Pd, biaxially strained by +2% in the (001) plane
functional: PET-OMAD-S (machine-learned potential)
volume: 14.6 Å³/atom
experiment: unstrained Pd (Fm-3m): volume = 14.75 Å³/atom (diffraction)

Ag3AsS3 (C2/c, No. 15), -2% [001] uniaxial strain
functional: PBE+D3
mean electron effective mass: 1.09 m_e

W2S3Se, sheet
functional: WC
computed band gap: 1.84 eV

Cd3Sb2 (Pn-3m, No. 224)
functional: DFT (PBEsol)
bulk modulus: 43 GPa

SrCl2 (Pnnm, No. 58)
functional: DFT (PBEsol)
remark: doubtful
volume: 32.6 Å³/atom
experiment: SrCl2 (Fm-3m): volume = 28.30 Å³/atom (diffraction)

Ga2S2Se (P-3m1, No. 164)
functional: r2SCAN+rVV10
density of states within about 0.2 eV of the Fermi level: 0.317 states/eV per atom

LuMg3 (Pm-3m, No. 221)
functional: WC
computed band gap: 0.00 eV

wurtzite LiBr
functional: GW (G0W0@PBE)
computed band gap: 7.35 eV
experiment: LiBr (Fm-3m): band gap = 7.9 eV